Computed values

MnFe (Cmcm) was studied in PBEsol, where its calculated band gap equals 0.00 eV.
MnVFeSi (Pmm2) (2 + 2 superlattice) was studied in PBEsol (remark: doubtful), where its magnetic moment equals 0.42 μB/atom.
Within PBEsol, Li2TaNbFe2Sn2 (P-4m2) (1 + 1 superlattice) is found to have a volume of 14.1 Å³/atom.
Within PBEsol, Zr2SnPt (C2/m) (2/2 SL) is found to have a bulk modulus of 127 GPa.
TaMoC2 (P-6m2) (1/1 SL) was studied in optB88-vdW (remark: doubtful: it includes the strain energy of another functional's geometry), where its formation energy equals -0.30 eV/atom.
Within LDA, MnCo2 (Fmmm) is found to have a magnetic moment of 1.62 μB/atom.
V2Ru3Ir3 (R-3m) (2 + 2 superlattice) was studied in SOGGA, where its formation energy equals -0.30 eV/atom.
Hf6FeSe2 (P-62m) was studied in SCAN+rVV10, where its density of states within about 0.4 eV of the Fermi level equals 0.612 states/eV per atom.
Within evGW0@r²SCAN, ZnHg2SSe2 (Cmc21) is found to have a calculated band gap of 0.59 eV.
Ag2Au2SnGeO4 (C2) (1/1 SL) was studied in SevenNet-l3i5 (machine-learned potential), where its shear modulus (Hill average) equals 15.75 GPa, its Young's modulus (Hill average) equals 43.15 GPa, its highest zone-centre vibration of the computed cell equals 550.4 cm⁻¹, its Poisson's ratio (Hill average) equals 0.369, its longitudinal speed of sound in a polycrystal equals 2.966 km/s and its transverse speed of sound in a polycrystal equals 1.350 km/s.
CoPb2 (I4/mcm) was studied in HISS, where its density of states within about 0.4 eV of the Fermi level equals 0.437 states/eV per atom.
SrCaAu2Bi2 (P3m1) (1 + 1 superlattice) was studied in optB86b-vdW, where its density of states within about 0.4 eV of the Fermi level equals 0.185 states/eV per atom.
PdNiGe (P4/nmm) was studied in HSE06, where its calculated band gap equals 0.00 eV.
2H delafossite AuAlO2 was studied in RPA@r²SCAN, where its formation energy equals -1.81 eV/atom.
MnFeIr4Co2 (Pmmm) (1 + 1 superlattice) was studied in PBEsol, where its volume equals 12.4 Å³/atom.
Within PBEsol, Zr2Al (Cmcm) is found to have a density of states within about 0.4 eV of the Fermi level of 0.893 states/eV per atom.
indium(II) selenide (Pnnm) was studied in vdW-DF3-opt1 (remark: doubtful: it relaxed to a cell whose proportions differ from the given one's by over 8%), where its electron effective mass equals 0.16 m_e. In the lab, InSe (phase not stated) shows an electron mass of 0.143 m_e.
Within PET-OMat-S (machine-learned potential), CaCoAuSiGe (P-4m2) (2/2 SL) is found to have a shear modulus (Hill average) of 39.83 GPa, a Young's modulus (Hill average) of 103.4 GPa, a Poisson's ratio (Hill average) of 0.298, a longitudinal speed of sound in a polycrystal of 4.338 km/s, a transverse speed of sound in a polycrystal of 2.329 km/s and an elastic Debye temperature of 295.8 K.
CdTi2Si (R-3m) was studied in PBEsol+DMFT, where its calculated band gap equals 0.00 eV.
Within r2SCAN, VWC2 (Imm2) is found to have a volume of 9.9 Å³/atom.
Within PBEsol, HgCu2SbSe4 (I-42m) is found to have a reflectance at 589 nm of 38.87 %, a refractive index at 589 nm of 3.207, an extinction coefficient at 589 nm of 1.812, a refractive index at 193 nm of 1.553 and an extinction coefficient at 193 nm of 1.837.
Ba2Pt2InSnGe4 (P4mm) (2/2 SL) was studied in r2SCAN, where its formation energy equals -0.67 eV/atom.
Within r2SCAN, TiNb (P-3m1) (2/2 SL) is found to have a density of 6.532 g/cm³, a mean distance to the nearest neighbour of 2.869 Å, a lattice constant a of 2.900 Å, a lattice constant c of 9.826 Å, a mean distance from Ti to its 12 nearest neighbours of 2.907 Å and a mean distance from Nb to its 12 nearest neighbours of 2.966 Å.
Within HSE06+D3(BJ), USb2O6 (C2/m) is found to have a volume of 14.5 Å³/atom. Experiment gives it a volume of 14.96 Å³/atom (diffraction).